At the r2SCAN+rVV10 level, TlHgF2 [I4/mmm] shows a ΔHf of -1.62 eV atom⁻¹.
According to r2SCAN+U, CrCl [P2/c] has a ΔHf of -0.70 eV atom⁻¹.
Measurements on KFeO2 (Pbca) find a formation enthalpy of -691 kJ/mol (298 K, thermochemical tables). According to r2SCAN meta-GGA, potassium monoferrite [#166] has a ΔHf of -1.62 eV atom⁻¹.
At the r2SCAN meta-GGA level, H1 Mn2 Ti2 [#74] shows a ΔHf of -0.21 eV atom⁻¹.
According to r2SCAN+U, Cr1 F6 Rb2 Sc1 [#225] has a ΔHf of -3.20 eV atom⁻¹.
According to r2SCAN meta-GGA, Cu1 Li3 S2 [#160] has a ΔHf of -1.17 eV atom⁻¹.
According to vdW-DF3-opt2, Br6 Cu2 Sn1 [#148] has a ΔHf of -0.47 eV atom⁻¹.
According to r2SCAN+U, Co1 Fe1 Ga1 O4 [#74] has a ΔHf of -1.75 eV atom⁻¹.
At the r2SCAN meta-GGA level, N1 Tl1 Yb3 [#221] shows a ΔHf of -0.96 eV atom⁻¹.
At the vdW-DF3-opt2 level, Cu1 Dy1 S2 [#156] shows a ΔHf of -1.47 eV atom⁻¹.
According to r2SCAN+rVV10, Bi1 Ca1 Cl1 O2 [#11] has a ΔHf of -2.29 eV atom⁻¹.
At the r2SCAN meta-GGA level, F6 Tl1 V1 [#148] shows a ΔHf of -2.79 eV atom⁻¹.
At the r2SCAN meta-GGA level, Cl4 Fe2 O1 [#2] shows a ΔHf of -1.20 eV atom⁻¹.
When TiO2 (phase not stated) is measured, the formation enthalpy is -224.6 kcal/mol. According to r2SCAN meta-GGA, pyrite-type titania has a ΔHf of -3.10 eV atom⁻¹.
According to GGA-PBE, Cu2 Hf5 Ir13 [#123] has a ΔHf of -0.70 eV atom⁻¹.
At the GGA-PBE level, Dy1 Na1 Pt4 [#216] shows a ΔHf of -0.81 eV atom⁻¹.
At the r2SCAN+rVV10 level, Li1 Mn1 Sb1 [#129] shows a ΔHf of -0.47 eV atom⁻¹.
According to r2SCAN meta-GGA, K1 Na1 S2 [#194] has a ΔHf of -1.06 eV atom⁻¹.
At the r2SCAN meta-GGA level, GdPd2Pt2 [Cmmm] shows a ΔHf of -0.76 eV atom⁻¹.
According to GGA-PBE, huntite-type erbium aluminium borate has a ΔHf of -2.81 eV atom⁻¹.
According to GGA-PBE, ScTi2B6 [P6/mmm] has a ΔHf of -1.00 eV atom⁻¹.
According to r2SCAN meta-GGA, TlTbTe4 [P4/nbm] has a ΔHf of -0.83 eV atom⁻¹.
According to r2SCAN meta-GGA, Co7 Ir1 [#225] has a ΔHf of 0.01 eV atom⁻¹.
At the r2SCAN meta-GGA level, Ba1 Hf2 O5 [#140] shows a ΔHf of -3.47 eV atom⁻¹.
At the r2SCAN+U level, Ni2FeF6 [P42/mnm] shows a ΔHf of -2.38 eV atom⁻¹.
At the GGA-PBE level, MgOs2Si [P4/mmm] shows a ΔHf of -0.05 eV atom⁻¹.
According to r2SCAN+rVV10, La2 Rb2 Te5 Zn1 [#63] has a ΔHf of -1.48 eV atom⁻¹.
According to GGA-PBE, Rh5 Sm1 [#216] has a ΔHf of -0.13 eV atom⁻¹.
At the r2SCAN meta-GGA level, Cr1 O7 V2 [#5] shows a ΔHf of -2.34 eV atom⁻¹.
At the r2SCAN+U level, Mn2TeO6 [P312] shows a ΔHf of -1.67 eV atom⁻¹.
In experiments on GeO2 (phase not stated), the formation enthalpy is -536.8 kJ/mol (298 K). According to HSE06 hybrid DFT, germanium oxide [#74] has a ΔHf of -1.57 eV atom⁻¹.
At the r2SCAN meta-GGA level, C1 F1 N2 Sc1 [#10] shows a ΔHf of -1.75 eV atom⁻¹.